We ran MS2 on La2ZrS5 (Pnma) and found that its lattice parameter a is 11.480 Å, its lattice parameter b is 8.227 Å and its c is 7.397 Å. Experiment gives La2ZrS5 (Pnma) a = 11.478, b = 8.201, c = 7.38 Å (100 K, diffraction, on the paper's own axes).
When D024 ZrPd3 (P63/mmc) is calculated with r2SCAN+rVV10, the lattice parameter a is 5.621 Å and the c is 9.244 Å. Experiment gives it a = 5.612, c = 9.235 Å (DO24).
When rhombohedral V$_{2}$O$_{3}$ is calculated with PBE0, the lattice parameter a is 5.016 Å and the c is 13.857 Å. In experiments on it, a = 4.954, c = 14.008 Å (karelianite).
We ran PBE+D3 on IrGe (Pnma) and found that its lattice parameter a is 5.585 Å, its lattice parameter b is 3.537 Å and its c is 6.282 Å. In the lab, IrGe (Pnma) shows a = 5.611, b = 3.49, c = 6.281 Å (diffraction, on the paper's own axes).
We ran vdW-DF-cx on rhombohedral BiI3 (R-3) and found that its lattice parameter a is 7.510 Å and its c is 20.714 Å. Measurements on it find a = 7.525, c = 20.72 Å (rhombohedral layered, hexagonal setting, X-ray diffraction).
We ran r2SCAN+D3 on pyrophanite (MnTiO$_{3}$) (R$\bar{3}$) (remark: D3 may have made this false) and found that its lattice parameter a is 5.136 Å and its c is 14.277 Å. In experiments on it, a = 5.126 Å (ilmenite).
We ran MS2 on tetragonal PbTiO$_{3}$ and found that its lattice parameter a is 3.867 Å and its c is 4.264 Å. In the lab, PbTiO3 (P4mm) shows a = 3.896, c = 4.144 Å (tetragonal perovskite, 298 K).
When chalcopyrite CuInSe$_{2}$ (I$\bar{4}$2d) is calculated with revPBE, the lattice parameter a is 5.924 Å and the c is 11.921 Å. In experiments on it, a = 5.782, c = 11.564 Å (chalcopyrite).
When 2H-WSe$_{2}$ is calculated with DFT (PBE), the lattice parameter a is 3.321 Å and the c is 15.304 Å. Experimentally, it has a = 3.28 Å.
We ran r2SCAN+D4 on rock salt TmAs (Fm$\bar{3}$m) and found that its lattice parameter a is 5.700 Å. In the lab, TmAs (Fm-3m) shows a = 5.711 Å (NaCl type).
When ScPd (Pm-3m) is calculated with MS2, the lattice parameter a is 3.288 Å. Experimentally, it has a = 3.283 Å (experimental lattice constant quoted from earlier work).
When Cr2AlC MAX phase (P63/mmc) is calculated with MS2, the lattice parameter a is 2.845 Å and the c is 12.788 Å. When Cr2AlC (P63/mmc) is measured, a = 2.86, c = 12.82 Å (H phase).
When CeIn$_{3}$ (Pm$\bar{3}$m) is calculated with LAK, the lattice parameter a is 4.828 Å. Experimentally, CeIn3 (Pm-3m) has a = 4.68 Å (AuCu3 type).
We ran optB88-vdW on Cu$_{3}$SbSe$_{3}$ (Pnma) and found that its lattice parameter a is 7.974 Å, its lattice parameter b is 10.521 Å and its c is 7.090 Å. In the lab, it shows a = 7.987, b = 10.614, c = 6.837 Å (diffraction, on the paper's own axes).
We ran vdW-DF3-opt2 on YCo3B2 (P6/mmm) and found that its lattice parameter a is 4.963 Å and its c is 3.013 Å. As measured, it has a = 5.032, c = 3.025 Å (X-ray diffraction).
When erlichmanite (OsS$_{2}$) is calculated with BLYP, the lattice parameter a is 5.778 Å. When OsS2 (Pa-3) is measured, a = 5.62 Å (erlichmanite, approximate value).
When AlB2-type YB$_{2}$ (P6/mmm) is calculated with r2SCAN+rVV10, the lattice parameter a is 3.294 Å and the c is 3.859 Å. In the lab, it shows a = 3.3 Å (AlB2 type).
When Ni$_{2}$TiSn (Fm$\bar{3}$m) is calculated with DFT (PBE), the lattice parameter a is 6.124 Å. As measured, Ni2TiSn (Fm-3m) has a = 6.09 Å (L2_1).
When BaCuTeF (P4/nmm) is calculated with DFT (PBE), the lattice parameter a is 4.439 Å and the c is 9.516 Å. Experiment gives it a = 4.43, c = 9.371 Å (cell quoted from ICSD entry 245624).
We ran revPBE+D3 on Cs$_{2}$CdGe$_{3}$Se$_{8}$ (P2$_{1}$2$_{1}$2$_{1}$) and found that its lattice parameter a is 7.699 Å, its lattice parameter b is 12.380 Å and its c is 17.797 Å. Experimentally, it has a = 7.705, b = 12.682, c = 17.821 Å (293 K, diffraction, on the paper's own axes).
When SrIn$_{2}$As$_{2}$ (P6$_{3}$/mmc) is calculated with revPBE, the lattice parameter a is 4.339 Å and the c is 18.504 Å. When SrIn2As2 (P63/mmc) is measured, a = 4.222, c = 18.11 Å (hexagonal EuIn2P2 type, single crystal, 200 K, single-crystal X-ray diffraction).
When NbN (Fm$\bar{3}$m) is calculated with revPBE+D3, the lattice parameter a is 4.365 Å. In experiments on it, a = 4.388 Å (δ, NaCl type, N-deficient, NbN0.88-NbN0.98).
When 3C-SiC (F-43m) is calculated with vdW-DF2, the lattice parameter a is 4.424 Å. Experiment gives it a = 4.36 Å (3C, 300 K).
We ran vdW-DF-cx on La4Cu6MnS10 (P-1) and found that its lattice parameter a is 6.459 Å, its lattice parameter b is 7.267 Å, its c is 8.751 Å, its α is 83.30 °, its β is 74.27 ° and its lattice angle γ is 89.88 °.
We ran r2SCAN-L on Cs$_{2}$PdSe$_{8}$ (I4$_{1}$/acd) and found that its lattice parameter a is 15.245 Å and its c is 13.117 Å.
When orthorhombic Sb$_{2}$Se$_{3}$ is calculated with r2SCANh, the lattice parameter a is 12.423 Å, the lattice parameter b is 3.984 Å and the c is 11.869 Å. As measured, Sb2Se3 (Pnma) has a = 11.741, b = 3.962, c = 11.585 Å (orthorhombic, 40 K, Pnma setting, powder XRD, on the paper's own axes).
We ran OFR2 on body-centered cubic Nb and found that its lattice parameter a is 3.293 Å. In experiments on Nb (Im-3m), a = 3.3 Å (293 K, X-ray diffraction).
We ran PBE0 on langbeinite Tl$_{2}$Cd$_{2}$(SO$_{4}$)$_{3}$ and found that its lattice parameter a is 10.514 Å. In the lab, Tl2Cd2(SO4)3 (P213) shows a = 10.385 Å (langbeinite).
We ran LAK on Sr(OH)$_{2}$ (Pnma) and found that its lattice parameter a is 9.893 Å, its lattice parameter b is 3.946 Å and its c is 6.098 Å.
We ran r2SCAN+D4 on CaTiSiO5 (C2/c) and found that its lattice parameter a is 6.549 Å, its lattice parameter b is 8.682 Å, its c is 7.014 Å and its β is 113.71 °.
We ran HSEsol on cubic Rb$_{2}$SnBr$_{6}$ and found that its lattice parameter a is 10.638 Å. Experiment gives it a = 10.6 Å (J1_1 (K2PtCl6 type), diffraction).
When BaFeF4 (Cmc21) is calculated with PBE+D3, the lattice parameter a is 4.316 Å, the lattice parameter b is 14.998 Å and the c is 5.717 Å. As measured, it has a = 4.24 Å (on the paper's own axes).